First-principles data

r2SCAN gives PbGeP2 (I-42d) a crystallographic density Dx of 5.924 g/cm^3, an average distance from each atom to its closest neighbor of 2.482 Å, a unit cell dimension a of 6.774 Å, a cell length c of 8.352 Å and a mean nearest-neighbour (NN) distance of lead for a coordination number of 4 of 2.955 Å.
HSE06 predicts that tetragonal Al1 N8 Sc7 (P4/mmm) has a crystallographic density Dx of 4.287 g/cm^3, an average distance from each atom to its closest neighbor of 2.169 Å, a unit cell dimension a of 3.151 Å, a cell length c of 17.70 Å and a mean Al-site bond distance (CN = 6) of 2.169 Å.
r2SCAN predicts that orthorhombic Al2 Ta1 W1 (Cmmm) has a crystallographic density Dx of 10.95 g/cm^3, an average distance from each atom to its closest neighbor of 2.763 Å, a unit cell dimension a of 5.528 Å, a lattice constant b of 8.318 Å, a cell length c of 2.763 Å and a mean W-site bond distance (CN = 12) of 2.823 Å.
r2SCAN predicts that Mg2CdZn2Se5 (Imm2) has a crystallographic density Dx of 4.505 g/cm^3, an average distance from each atom to its closest neighbor of 2.518 Å, a unit cell dimension a of 4.139 Å, a lattice constant b of 4.143 Å, a cell length c of 29.52 Å and a mean Se-site bond distance (CN = 4) of 2.544 Å.
r²SCAN+rVV10 gives WSnS2Se2 (P-3m1) a crystallographic density Dx of 6.627 g/cm^3, an average distance from each atom to its closest neighbor of 2.553 Å, a unit cell dimension a of 3.528 Å, a cell length c of 12.20 Å and a mean W-site bond distance (CN = 6) of 2.568 Å.
r2SCAN gives monoclinic S1 Se4 Sr6 Te1 (C2/m) a crystallographic density Dx of 4.410 g/cm^3, an average distance from each atom to its closest neighbor of 3.092 Å, a unit cell dimension a of 7.731 Å, a lattice constant b of 13.39 Å, a cell length c of 7.720 Å and a conventional-cell β of 109.3 deg.
r2SCAN predicts that cubic Cd4 O1 Se3 (P-43m) has a crystallographic density Dx of 5.776 g/cm^3, an average distance from each atom to its closest neighbor of 2.405 Å, a unit cell dimension a of 5.867 Å, a mean nearest-neighbour (NN) distance of selenium for a coordination number of 4 of 2.648 Å and a mean nearest-neighbour (NN) distance of oxygen for a coordination number of 4 of 2.260 Å.
r2SCAN gives rhombohedral F6 Pb1 Sr1 (R-3) a crystallographic density Dx of 6.266 g/cm^3, an average distance from each atom to its closest neighbor of 2.154 Å, a unit cell dimension a of 7.171 Å, a cell length c of 7.298 Å and a mean Sr-site bond distance (CN = 12) of 2.729 Å.
r2SCAN gives hexagonal Ir1 K1 O2 (P63/mmc) a crystallographic density Dx of 8.414 g/cm^3, a unit cell dimension a of 3.285 Å and a cell length c of 11.12 Å.
r2SCAN gives orthorhombic N2 Nb2 Ru1 Ti1 (Imm2) a crystallographic density Dx of 8.101 g/cm^3, an average distance from each atom to its closest neighbor of 2.107 Å, a unit cell dimension a of 4.255 Å, a lattice constant b of 4.305 Å, a cell length c of 8.119 Å and a mean Nb-site bond distance (CN = 3) of 2.148 Å.
r2SCAN gives HgSnZn2Te4 (C2/m) a crystallographic density Dx of 7.484 g/cm^3, an average distance from each atom to its closest neighbor of 2.876 Å, a unit cell dimension a of 14.14 Å, a lattice constant b of 4.210 Å, a cell length c of 7.271 Å and a conventional-cell β of 100.0 deg.
r2SCAN gives V3Mo (Fm-3m) a crystallographic density Dx of 7.461 g/cm^3, an average distance from each atom to its closest neighbor of 2.620 Å, a unit cell dimension a of 6.050 Å, a mean nearest-neighbour (NN) distance of molybdenum for a coordination number of 8 of 2.620 Å and a mean nearest-neighbour (NN) distance of vanadium for a coordination number of 8 of 2.620 Å.
r2SCAN gives hexagonal Au2 Ta1 (P63/mmc) a crystallographic density Dx of 18.13 g/cm^3, an average distance from each atom to its closest neighbor of 2.727 Å, a unit cell dimension a of 4.649 Å, a cell length c of 5.626 Å and a mean first-shell distance at the Au site of 2.954 Å.
HSE06 gives monoclinic Hf1 O8 Pb1 Sr4 (P2/m) a crystallographic density Dx of 6.752 g/cm^3, an average distance from each atom to its closest neighbor of 2.238 Å, a unit cell dimension a of 6.088 Å, a lattice constant b of 3.411 Å, a cell length c of 10.23 Å and a conventional-cell β of 90.46 deg.
HSE06 gives monoclinic Al3 As4 Ga1 In2 P2 (Cm) a crystallographic density Dx of 4.311 g/cm^3, an average distance from each atom to its closest neighbor of 2.467 Å, a unit cell dimension a of 21.20 Å, a lattice constant b of 4.064 Å, a cell length c of 7.032 Å and a conventional-cell β of 109.3 deg.
r2SCAN gives hexagonal Ag1 Sn1 Ti1 (P63/mmc) a crystallographic density Dx of 8.061 g/cm^3, an average distance from each atom to its closest neighbor of 2.797 Å, a unit cell dimension a of 4.641 Å, a cell length c of 6.061 Å and a mean Ti-site bond distance (CN = 14) of 3.072 Å.
r2SCAN gives chalcopyrite MgSiAs2 (I-42d) a crystallographic density Dx of 3.589 g/cm^3, an average distance from each atom to its closest neighbor of 2.424 Å, a unit cell dimension a of 5.916 Å, a cell length c of 10.69 Å and a mean Mg-site bond distance (CN = 4) of 2.617 Å. In the lab, it shows a = 5.908, c = 10.6 Å.
PBEsol predicts that tetragonal Ni3 Sc5 (P4/mmm) has a crystallographic density Dx of 4.707 g/cm^3, an average distance from each atom to its closest neighbor of 2.683 Å, a unit cell dimension a of 3.136 Å, a cell length c of 14.38 Å and a mean first-shell distance at the Sc site of 3.065 Å.
r2SCAN predicts that orthorhombic Al1 C1 Ta3 (Cmcm) has a crystallographic density Dx of 13.09 g/cm^3, an average distance from each atom to its closest neighbor of 2.287 Å, a unit cell dimension a of 3.176 Å, a lattice constant b of 10.95 Å, a cell length c of 8.491 Å and a mean Al-site bond distance (CN = 8) of 2.727 Å.
r2SCAN predicts that hexagonal Ag1 In1 Zr1 (P63/mmc) has a crystallographic density Dx of 8.505 g/cm^3, an average distance from each atom to its closest neighbor of 2.873 Å, a unit cell dimension a of 4.757 Å, a cell length c of 6.255 Å and a mean Ag-site bond distance (CN = 7) of 2.974 Å.
HSE06 predicts that orthorhombic Ca2 Fe1 O3 (Immm) (remark: not the ground state) has a crystallographic density Dx of 4.086 g/cm^3, an average distance from each atom to its closest neighbor of 2.246 Å, a unit cell dimension a of 5.735 Å, a lattice constant b of 9.713 Å, a cell length c of 5.735 Å and a conventional-cell β of 110.6 deg.
r2SCAN gives cubic Al3 Ga1 Pd4 (Im-3m) a crystallographic density Dx of 8.385 g/cm^3, an average distance from each atom to its closest neighbor of 2.646 Å, a unit cell dimension a of 6.112 Å, a mean nearest-neighbour (NN) distance of aluminum for a coordination number of 8 of 2.646 Å and a mean nearest-neighbour (NN) distance of gallium for a coordination number of 8 of 2.646 Å.
r2SCAN predicts that SrCaAu2P2 (P-3m1) has a crystallographic density Dx of 7.353 g/cm^3, an average distance from each atom to its closest neighbor of 2.726 Å, a unit cell dimension a of 4.303 Å, a cell length c of 8.219 Å and a mean Au-site bond distance (CN = 3) of 2.485 Å.
r2SCAN gives orthorhombic Bi3 Co1 Mn3 Ru5 (Imm2) a crystallographic density Dx of 11.96 g/cm^3, an average distance from each atom to its closest neighbor of 2.712 Å, a unit cell dimension a of 4.460 Å, a lattice constant b of 13.38 Å, a cell length c of 6.313 Å and a mean nearest-neighbour (NN) distance of ruthenium for a coordination number of 8 of 2.737 Å.
HSE06 gives AgIn2BiI6 (R3) a crystallographic density Dx of 5.118 g/cm^3, an average distance from each atom to its closest neighbor of 3.121 Å, a unit cell dimension a of 8.364 Å, a cell length c of 21.02 Å and a mean Ag-site bond distance (CN = 6) of 3.072 Å.
r2SCAN predicts that monoclinic Al1 C1 Nb2 (Cm) has a crystallographic density Dx of 6.414 g/cm^3, an average distance from each atom to its closest neighbor of 2.352 Å and a mean nearest-neighbour (NN) distance of aluminum for a coordination number of 12 of 2.985 Å. Measurements on Al1 C1 Nb2 (P63/mmc) find a density of 6.34 g/cm³ (polycrystal).
r2SCAN predicts that Ca1 O1 (biaxial ε∥ = -1%, (110) plane) has a crystallographic density Dx of 3.397 g/cm^3, an average distance from each atom to its closest neighbor of 2.381 Å, a shortest bond length from O to its first coordination sphere of 2.381 Å, a longest O–X distance (X = first-shell neighbor) of 2.400 Å and an out-of-plane strain ε⊥ for the (110) orientation of 0.581 %. As measured, unstrained Ca1 O1 (Fm-3m) has a density of 3.32 g/cm³ (293 K, approximate).
r2SCAN gives tetragonal Mo1 Ru2 Si1 (P4/mmm) a crystallographic density Dx of 10.09 g/cm^3, an average distance from each atom to its closest neighbor of 2.544 Å, a unit cell dimension a of 2.859 Å, a cell length c of 6.567 Å and a mean Mo-site bond distance (CN = 12) of 2.780 Å.
PBEsol predicts that monoclinic Se5 Te1 (C2) has a crystallographic density Dx of 5.699 g/cm^3, an average distance from each atom to its closest neighbor of 2.487 Å, a unit cell dimension a of 12.64 Å, a lattice constant b of 4.068 Å, a cell length c of 7.109 Å and a conventional-cell β of 123.6 deg.
r2SCAN gives AlTe (Fm-3m) (+1.5% uniaxial strain along [001]) a crystallographic density Dx of 5.105 g/cm^3, an average distance from each atom to its closest neighbor of 2.912 Å, a shortest bond length from Al to its first coordination sphere of 2.912 Å, a longest Al–X distance (X = first-shell neighbor) of 2.964 Å and a mean transverse normal strain of -0.288 %.
r2SCAN predicts that Mg5TiAl2 (C222) has a crystallographic density Dx of 2.343 g/cm^3, an average distance from each atom to its closest neighbor of 2.967 Å, a unit cell dimension a of 6.110 Å, a lattice constant b of 8.459 Å, a cell length c of 6.125 Å and a mean nearest-neighbour (NN) distance of titanium for a coordination number of 12 of 3.015 Å.
r2SCAN predicts that Hf4AlN2Te (P-6m2) has a crystallographic density Dx of 11.42 g/cm^3, an average distance from each atom to its closest neighbor of 2.430 Å, a unit cell dimension a of 3.315 Å, a cell length c of 13.69 Å and a mean N-site bond distance (CN = 6) of 2.270 Å.